| Crystal | System | Functional | Remark | ω_max(Γ) [cm-1] | expt. |
|---|---|---|---|---|---|
| wurtzite BN | +3% [11-20] uniaxial strain | DFT-PBEsol | without LO-TO splitting | 1104 | unstrained BN (hexagonal, AA' stacking, P63/mmc): highest zone-centre phonon = 1366 cm⁻¹ (Raman spectroscopy) |